RbK5As2 (P3m1), (11-20) surface, 5.8 Å film
functional: HSEsol
theoretical band gap: 0.4 eV

Ge2Bi2Se5 (Cm)
functional: DFT-HSE06
theoretical band gap: 0.6 eV

Cu2GeS2Se(010) surface (Imm2), 11.2 Å film
functional: DFT-HSE06
theoretical band gap: 0.8 eV

ordered Sn0.25Ge0.75(100) surface (P2/m), 6.8 Å film, hydrogen-capped
functional: DFT-PBEsol
remark: doubtful: the gap is so narrow that the bands may be crossed or inverted
theoretical band gap: 0.1 eV

Ti4TaCo3 (P4/mmm)
functional: DFT-HSE06
theoretical band gap: 0.0 eV

Sc3As2S, (010)-oriented slab, about 8 Å thick, with La for the outermost Sc
functional: DFT-PBEsol
theoretical band gap: 0.0 eV

chalcopyrite MgSiAs2 (I-42d)
functional: DFT-HSE06
theoretical band gap: 1.8 eV
experiment: band gap 1.83 eV

Li2AcBS4 (I-42m)
functional: DFT-HSE06
theoretical band gap: 2.8 eV